Within r²SCAN, NiVO4 in C2/m (+1.5% uniaxial strain along [010]) is found to have an average volume per atom of 11.0 A^3/atom.

trigonal ordered MoReS<sub>1.5</sub>Te<sub>2.5</sub> in No. 156 was studied in rVV10, where its average volume per atom equals 23.2 A^3/atom.

Hg3Zn3Se4Te2 in Cm (-0.8% biaxial strain in the (100) plane) was studied in SG4, where its average volume per atom equals 27.2 A^3/atom.

In the lab, C20H14N2S6 (P21/c) at ambient pressure shows a volume of 12.11 Å³/atom (271 K, diffraction). monoclinic C<sub>20</sub>H<sub>14</sub>N<sub>2</sub>S<sub>6</sub> in No. 14 (under 4.5 GPa) was studied in rVV10, where its average volume per atom equals 9.9 A^3/atom.

Within PET-OMat-S (machine-learned potential), monoclinic TiPtRu<sub>2</sub> in No. 11 is found to have an average volume per atom of 14.6 A^3/atom.

In the lab, BaLi2Si (Pmmn) shows a volume of 25.00 Å³/atom (diffraction). hexagonal BaLi<sub>2</sub>Si in No. 194 was studied in r²SCAN, where its average volume per atom equals 24.4 A^3/atom.

Within BEEF-vdW, orthorhombic silicon monotelluride (SiTe) in No. 36 (initial structure: P21) is found to have an average volume per atom of 30.4 A^3/atom.

orthorhombic MoPd in No. 51 was studied in EAM (force field), where its average volume per atom equals 16.4 A^3/atom.

Within GGA-PBEsol, monoclinic Cu<sub>4</sub>ZrSnTe<sub>6</sub> in No. 8 is found to have an average volume per atom of 27.8 A^3/atom.

Within SevenNet-l3i5 (machine-learned potential), CsKMoOF5 in Imm2 (-2% biaxial strain in the (010) plane) is found to have an average volume per atom of 20.9 A^3/atom.

hexagonal Ti<sub>5</sub>Pb<sub>3</sub> in No. 193 (ε_[0001] = +1.2%, uniaxial) was studied in GGA-PBEsol, where its average volume per atom equals 19.6 A^3/atom.

Experimentally, C10H10Cl2HgN6O2 (P-1) at ambient pressure has a volume of 11.54 Å³/atom (298 K, diffraction). Within PET-OMAD-S+D3(BJ) (machine-learned potential), triclinic C<sub>10</sub>H<sub>10</sub>Cl<sub>2</sub>HgN<sub>6</sub>O<sub>2</sub> in No. 2 (under 0.5 GPa) is found to have an average volume per atom of 10.1 A^3/atom.

cubic MgZr<sub>3</sub>N<sub>4</sub> in No. 221 was studied in r²SCAN, where its average volume per atom equals 11.7 A^3/atom.

Within r²SCAN, tetragonal HfIr<sub>5</sub>Al<sub>4</sub> in No. 123 (ε_[001] = +0.75%, uniaxial) is found to have an average volume per atom of 14.2 A^3/atom.

monoclinic Ag<sub>5</sub>Au<sub>2</sub> in No. 12 ((100) plane strained biaxially by -2%) was studied in EAM (force field), where its average volume per atom equals 16.8 A^3/atom.

Within GGA-PBEsol, trigonal SnCdS<sub>2</sub> in No. 164 is found to have an average volume per atom of 22.1 A^3/atom.